Calculated properties

BaMn<sub>2</sub>O<sub>3</sub> in #71 / DFT-r2SCAN / T<sub>N</sub> 196 K / θ<sub>CW</sub> -488 K / magnon bandwidth 45 meV / maximum magnon velocity 17 km s⁻¹ / magnon velocity (minimum) 5.6 km s⁻¹; vs experimental value: Néel temperature = 184 K (from the heat capacity, on a single crystal)